Calculated properties

formula, space group, system, theory, remark, calculated smallest direct gap [eV], experiment
HfGeSi2O8, I-4m2, -2% biaxial strain in the (001) plane, PBE0, -, 4.254, -
La8N4O3Se3, Pm, -, PBE0@PBE, -, 3.110, -
ScAlN2, P3m1, -, GW (G₀W₀@PBEsol), -, 4.555, -
Cs2ClBr, P4/mmm, "+3.6% biaxial strain in the (001) plane, other dimensions held", HSE06, -, 5.655, -
In2PAs, P-4m2, +3% uniaxial strain along [001], HSE06, -, 0.788, -
Ba2Zr6BCl17, I4/m, at 1 GPa, PBEsol, -, 1.114, -
indium phosphide, R-3m, -, HSE06@PBE, -, 1.098, InP (F-43m): band gap = 1.34 eV (298 K)
InGa7P5As3, Cm, -, vdW-DF-C09, -, 0.882, -
HfSi4C5, R3m, -, PBEsol, -, 1.492, -
SnGe3Si12, R3m, "+1.5% biaxial strain in the (0001) plane, other dimensions held", GFN1-xTB (tight binding), doubtful: the gap is so narrow that the bands may be crossed or inverted, 0.738, -
rhombohedral FeF3, R-3c, +3.38% shear strain between [11-20] and [1-100], PBEsol+U, -, 3.722, -
BiInS2Te, Imm2, at 2 GPa, PBE, -, 0.830, -
antimony selenide, C2/m, -, LDA, doubtful: the gap is so narrow that the bands may be crossed or inverted, 0.046, Sb2Se3 (Pnma): smallest direct gap = 1.22 eV
Pb4Se3Te, C2/m, -0.75% biaxial strain in the (100) plane, PBE, doubtful: the gap is so narrow that the bands may be crossed or inverted, 0.199, -
MgZnAl4O8, Cm, +1.5% biaxial strain in the (001) plane, PBE, -, 3.195, -
cuprite (cuprous oxide), -, -, HSE06+D3(BJ), -, 1.956, "band gap = 2.17 eV (300 K, direct)"
molybdenum disulfide, -, atomically thin sheet, PBE, -, 1.684, -
sphalerite zinc telluride, -, +1.2% biaxial strain in the (001) plane, HSE06, -, 1.613, "unstrained ZnTe (cubic, F-43m): band gap = 2.28 eV (300 K, direct)"
SnGe3TeSe3, Pm, -, HSE06@PBE, -, 1.130, -
germanium selenide, -, "atomically thin sheet, -1.5% biaxial strain in its plane", HSE06, -, 1.098, -
CaCdF4, P4/nmm, -, PBE+D3(BJ), -, 2.901, -
WMoSe3Te, -, "atomically thin sheet, +0.75% uniaxial strain along a shortest lattice vector", PBEsol, -, 1.354, -
TaNbO5, Pm, -, HSE06@PBE, -, 4.276, -
CsCl-type lithium fluoride, -, -, GW (G₀W₀@PBE), -, 12.88, "LiF (Fm-3m): band gap = 14.2 eV (single crystal, direct)"
CuAu-ordered Ga2PAs, -, -, PBEsol, -, 0.729, "GaP0.5As0.5 (alloy, F-43m): smallest direct gap = 2.04 eV (polycrystal, 1e+17 carriers per cm³, 300 K, electroreflectance)"
PbSiC2, R3m, -, r2SCAN, -, 0.853, -
MgZnO2, P3m1, -2.25% biaxial strain in the (0001) plane, LDA (VWN), -, 1.758, "MgZnO2 (alloy, P63mc): band gap = 4.5 eV (film)"
anatase hafnium oxide, -, -, GW (G₀W₀@PBE), -, 6.555, "HfO2 (monoclinic, P21/c): smallest direct gap = 5.61 eV (powder, 300 K, diffuse reflectance)"
GeSiC2, P-6m2, -, vdW-DF-cx, -, 1.380, -
Hf3ZrO8, P-4m2, -, PBE, -, 4.436, -
Al2PAs, R3m, at 4 GPa, LAK, -, 2.994, -
Na2Zn3Te4, P-43m, -, PBE0, -, 2.744, -